First-principles data

compound, symmetry, case, lab value, method, remark, highest-frequency Γ mode without LO–TO splitting [cm^-1]
BaSr2MgSn2O8, P-3m1, -, -, GGA-PBE, without LO-TO splitting, 738
lithium tantalate, Cmcm, -3% equibiaxial strain in (100), -, GGA-PBEsol, without LO-TO splitting, 902
trigonal tellurium, P3121, +1.5% equibiaxial strain in (11-20), "unstrained Te (trigonal, P3121): highest zone-centre phonon 140 cm⁻¹ (300 K, Raman scattering)", PET-MAD-S 1.6+D3(BJ) (machine-learned potential), without LO-TO splitting, 136
SnGeO2, P4/nmm, -0.75% equibiaxial strain in (001), -, rVV10, without LO-TO splitting, 513
zinc-blende manganese mononitride, -, +2% equibiaxial strain in (110), -, r²SCAN, without LO-TO splitting, 556
TiP-type HfP, P63/mmc, -, -, GGA-PBEsol, without LO-TO splitting, 392
wurtzite SiGe, -, +1% uniaxial strain parallel to [1-100], "Si0.5Ge0.5 (diamond-type random alloy, Fd-3m): highest zone-centre phonon 490 cm⁻¹ (film, 300 K, Raman scattering)", PW91, without LO-TO splitting, 396
bismuth niobate, Cmmm, -, "BiNbO4 (Pnna): highest zone-centre phonon 894 cm⁻¹ (powder, Raman scattering at room temperature)", GGA-PBEsol, without LO-TO splitting, 731
KAuSeO6, P312, -, -, GGA-PBE, without LO-TO splitting, 636
Sn2SSe, P3m1, -, -, SevenNet-0 (machine-learned potential), without LO-TO splitting, 213
1T-niobium diselenide, -, "ε_biax = -3% in the (0001) plane, all other strains zero", -, PBE+D3(BJ), without LO-TO splitting, 323
Ga4As3P, P-43m, -, -, GFN1-xTB (tight binding), without LO-TO splitting, 288
MgZnSe2, Pmn21, -, -, GGA-PBEsol, without LO-TO splitting, 296
TiW2AlCo8, P3m1, -, -, SevenNet-l3i5 (machine-learned potential), without LO-TO splitting, 400
BaCdOS, R3m, -, -, GGA-PBE, without LO-TO splitting, 287
strontium cyanamide, R-3m, -, -, PET-OMat-S (machine-learned potential), without LO-TO splitting, 602
W4MnFeB4, P4/m, -, -, SevenNet-l3i5 (machine-learned potential), without LO-TO splitting, 552
hcp Zn, P63/mmc, +2% uniaxial strain along [0001], "unstrained Zn (hcp, P63/mmc): highest zone-centre phonon 4.57 THz (80 K, Γ3+ mode)", GGA-PBEsol, without LO-TO splitting, 128
TiWAl2, Cmmm, -, -, GGA-PBEsol, without LO-TO splitting, 363
lutetium tantalate, P-4m2, 12 GPa, -, GGA-PBEsol, without LO-TO splitting, 719
iron selenide, P4/nmm, +1.5% uniaxial strain parallel to [110], -, optB88-vdW, doubtful; without LO-TO splitting, 347
γ-copper(I) bromide, F-43m, -, "highest zone-centre phonon 138 cm⁻¹ (single crystal, 80 K, Raman)", PET-MAD-S 1.6 (machine-learned potential), without LO-TO splitting, 136
NbSe2Br2, C2/m, +2.4% equibiaxial strain in (001), -, PBE+D3(BJ), without LO-TO splitting, 334
TaNbN2, P-6m2, -, -, PET-OMat-S (machine-learned potential), without LO-TO splitting, 623